ordered Ti0.25Hf0.75Se2 (space group P2/m, #10)
functional: r²SCAN-L
remark: doubtful: the gap is so narrow that the bands may be inverted
m_e*: 0.47 m_e

In4AlP2Sb3 (space group C2), (100) surface, 9.7 Å film
functional: r2SCAN
conduction band minimum below the vacuum level: 3.4 eV

Ag2NaCl3 (space group I4/mmm, #139), (100) facet, 7.8 Å slab
functional: HSE06
calculated electronic band gap: 3.2 eV

Ga2Al6P6BiSb (space group Cm)
functional: LDA
remark: doubtful: it includes the strain energy of another functional's geometry
enthalpy of formation: -0.3 eV/atom

Zr3As2 (space group Pnma, #62)
functional: r²SCAN+D3(BJ)-ATM
near-Fermi-level density of states (DOS, window half-width ≈ 0.4 eV): 0.499 states/eV per atom

PtLaMg2 (space group Cmcm, #63), (010) facet, 10.3 Å slab
functional: PBEsol
electron work function: 2.8 eV

AlCuY (space group P31m, #157), indium-on-aluminum substitution, on 1 of 9 sublattice sites
functional: PBEsol
substitutional energy: 0.1 eV

ordered Zr0.5Ti0.5O2 (space group P-42_1m, #113)
functional: r2SCAN
calculated electronic band gap: 2.8 eV
experiment: Zr0.5Ti0.5O2 (alloy, Pbcn): band gap 3.65 eV (diffuse reflectance at room temperature)

CoNi5S8 (space group F-43m), Se substituting for S (next to 4 Ni), 6.25% Se
functional: PBEsol
near-Fermi-level density of states (DOS, window half-width ≈ 0.4 eV): 0.580 states/eV per atom

Ru2TaTi (space group Cmmm, #65), neutral tantalum vacancy (next to 8 Ru, 4 Ta and 2 Ti), calculated in a cell of 24 atoms
functional: r²SCAN-L
near-Fermi-level density of states (DOS, window half-width ≈ 0.4 eV): 0.455 states/eV per atom

ordered Cd0.25Hg0.25Zn0.5S0.75Se0.25 (space group Cm, #8)
functional: HSE06
mass per unit volume: 5.458 g/cm^3
mean distance to the closest neighbouring atom: 2.418 Å
lattice parameter a: 14.98 Å
unit cell dimension b: 4.041 Å
c-axis length: 7.031 Å
angle between the a and c axes of the conventional cell: 117.8 °

CaF2 (space group Fm-3m), W substituting for Ca, 1 in 8
functional: PBEsol
total spin magnetic moment of the cell: 4 Bohr magnetons

L12 Mg3In (space group Pm-3m)
functional: MS2
average volume per atom: 22 Å³/atom

ordered Rb2S0.5Se0.5 (space group P4/mmm, #123), (101) facet, 18.0 Å slab
functional: PBEsol
specific surface energy: 0.2 J m-2

Bi2Ca3Sb (space group P6_3/mcm, #193), titanium-on-calcium substitution, with 5.56% titanium
functional: LDA
calculated energy gap between occupied and unoccupied states: 0.000 eV

BiCaO2I (space group I4mm, #107), (100) facet, 6.0 Å slab
functional: r²SCAN+D3(BJ)
conduction band minimum below the vacuum level: 3.4 eV